SnSiC2 (P3m1) / GGA-PBEsol / compression modulus 169 GPa
wurtzite ZnO (P63mc), -1.6% biaxial strain in the (0001) plane / GGA-PBE / volume per atom 12.0 A^3/atom; vs observed: unstrained ZnO (P63mc): volume 11.90 Å³/atom (293 K, diffraction)